Task: estimate the PBE+D3(BJ)+SOC result for cubic SrF2 in Fm-3m (-2% biaxial strain in the (110) plane).
Answer: cell volume per atom 16 Å³/atom
Experiment gives unstrained SrF2 (Fm-3m) a volume of 15.54 Å³/atom (diffraction).

Task: estimate the DFT-PBE result for epsilon-iron monosilicide in P2$_{1}$3 (remark: without LO-TO splitting).
Answer: highest optical phonon frequency at Γ 466 cm-1
Measurements on it find a highest zone-centre phonon of 466 cm⁻¹ (cubic, single crystal, 20 K, infrared reflectivity with Kramers-Kronig analysis).

Task: estimate the PET-OMAD-S (machine-learned potential) result for orthorhombic NiGe in Pnma (+1.12% shear strain between [100] and [010]).
Answer: E$_{strained}$ − E$_{unstrained}$ 0.539 meV/atom and shear stress σ$_{s}$ 1.208 GPa

Q: What does Stillinger-Weber (force field) give for zinc(II) sulfide in P6$_{3}$mc (input structure: variant 1 in space group P63mc)?
A: The cell volume per atom is 20 Å³/atom.
Experimentally, it has a volume of 19.78 Å³/atom (16-layer polytype, diffraction).

Task: estimate the MEAM (force field) result for L12 PtFe$_{3}$ (external pressure of 6 GPa).
Answer: frequency of the lowest Γ-point optical mode (negative values denote imaginary frequencies) 152.4 cm-1

Q: What does DFT (r2SCAN) give for Al$_{6}$WNb in P4/mmm (external pressure of 4 GPa)?
A: The relative change in volume ΔV/V$_{0}$ is -2.559 %.

Q: What does PBE+U give for ordered Si$_{0.5}$Ge$_{0.5}$O$_{2}$ in Pmn2$_{1}$?
A: The average electron effective mass is 0.34 m₀.

Q: What does CHGNet 0.3.0 (machine-learned potential) give for BaSrMn2O6 in P63/mmc (+2% biaxial strain in the (0001) plane) (remark: not the ground state)?
A: The E$_{strained}$ − E$_{unstrained}$ is 5.306 meV/atom and the average in-plane stress (σ$_{xx}$ + σ$_{yy}$)/2 (tensile > 0) is 3.271 GPa.

Q: What does PBE+D3(BJ) give for 2H-silicon carbide in P6$_{3}$mc (starting prototype: wurtzite)?
A: The frequency of the lowest Γ-point optical mode (negative values denote imaginary frequencies) is 256.1 cm-1 and the mean clamped-ion dielectric constant is 7.020.
As measured, SiC (P63mc) has an electronic permittivity of 6.51 (2H, in the basal plane).

Q: What does BLYP give for TiZn2 in P63/mmc?
A: The DOS within ~0.4 eV of E$_{F}$ is 0.762 states/eV per atom, the DOS spin polarization near E$_{F}$ is -13.33 % and the largest on-site spin moment is 0.906 μ_B.

Task: estimate the DFT-PBEsol result for Ga$_{2}$InNi$_{6}$Mn$_{3}$ in P-3m1 (+2.4% (0001) biaxial strain, out-of-plane dimension fixed).
Answer: magnetization M 1.0 Bohr magnetons per atom

Task: estimate the PET-OMat-S (machine-learned potential) result for ZrTaC$_{2}$ in R-3m.
Answer: cell volume per atom 12 Å³/atom

Q: What does CHGNet 0.3.0 (machine-learned potential) give for MgCo2O3 in P3m1 (remark: not the ground state; without LO-TO splitting)?
A: The highest optical phonon frequency at Γ is 400 cm-1.

Task: estimate the PBE+U result for VAl2P3O12 in C2.
Answer: formation enthalpy -3.0 eV per atom

Task: estimate the DFT (r2SCAN) result for Cu$_{5}$AgI$_{6}$ in Pm.
Answer: calculated minimum direct band gap 1.492 eV

Task: estimate the DFT (LDA) result for SnAlTe$_{2}$ in P4/mmm (with the lattice vectors of InSnTe$_{2}$).
Answer: DOS within ~0.2 eV of E$_{F}$ 0.448 states/eV per atom and average Fermi velocity 5.527 10⁵ m/s

Task: estimate the LAK result for zincblende gallium(III) phosphide.
Answer: cell volume per atom 21 Å³/atom
In experiments on it, the volume is 20.24 Å³/atom (diffraction).

Q: What does PET-OMat-S (machine-learned potential) give for SiIn in I-4m2 (external pressure of 0.5 GPa)?
A: The cell volume per atom is 21 Å³/atom.

Task: estimate the RPBE result for gallium-I (-3.6% (001) biaxial strain, out-of-plane dimension fixed).
Answer: frequency of the lowest Γ-point optical mode (negative values denote imaginary frequencies) 53.08 cm-1

Q: What does BLYP give for TaNb3C2N2 in Pmm2 (+0.5% biaxial strain in the (001) plane)?
A: The cell volume per atom is 12 Å³/atom.

Q: What does PBE+U give for Ir$_{4}$Ni$_{3}$MgO$_{12}$ in Im-3?
A: The cell volume per atom is 11 Å³/atom.

Q: What does DFT-PBE give for SnGeSiN4 in Pm (remark: doubtful)?
A: The directionally averaged hole effective mass (harmonic mean) is 2.217 m₀.

Task: estimate the hybrid DFT (HSE06) result for a two-dimensional crystal of germanium diselenide (in-plane ε$_{xx}$ = ε$_{yy}$ = +1.6%).
Answer: ionization potential (IP) 6.3 eV

Q: What does DFT-PBE give for AlCuRu in F-43m?
A: The cell volume per atom is 16 Å³/atom.

Q: What does DFT-PBEsol give for PbCsBr$_{2}$I in P4/mmm (+1.6% [110] uniaxial strain, lateral dimensions fixed) (remark: without LO-TO splitting)?
A: The highest optical phonon frequency at Γ is 80 cm-1.

Q: What does SevenNet-0 (machine-learned potential) give for MoSTe in P-3m1 (remark: doubtful: it includes the strain energy of another functional's geometry)?
A: The formation enthalpy is -0.5 eV per atom.

Q: What does DFT (r2SCAN) give for SnSi$_{4}$C$_{3}$Ge$_{2}$ in P3m1 (remark: doubtful: it includes the strain energy of another functional's geometry)?
A: The formation enthalpy is 0.4 eV per atom.

Task: estimate the DFT (r2SCAN) result for GeSi5N8 in Pm (-3.6% biaxial strain in the (100) plane).
Answer: cell volume per atom 10 Å³/atom

Q: What does PBE+D3(BJ) give for ordered MoS$_{1.5}$Se$_{0.5}$ in P3m1 (uniaxially strained by -3% along [1-100])?
A: The average Poisson strain is 0.568 %.

Q: What does DFT (LDA) give for VMoS$_{4}$ in P-6m2 (external pressure of 2 GPa)?
A: The DOS within ~0.2 eV of E$_{F}$ is 0.494 states/eV per atom and the largest on-site spin moment is 0.000 μ_B.

Q: What does SevenNet-0 (machine-learned potential) give for NiRuGe$_{2}$ in P2$_{1}$?
A: The frequency of the lowest Γ-point optical mode (negative values denote imaginary frequencies) is 72.71 cm-1.

Q: What does SevenNet-0+D3(BJ) (machine-learned potential) give for ordered In$_{0.125}$Ga$_{0.875}$Se in P3m1?
A: The cell volume per atom is 25 Å³/atom.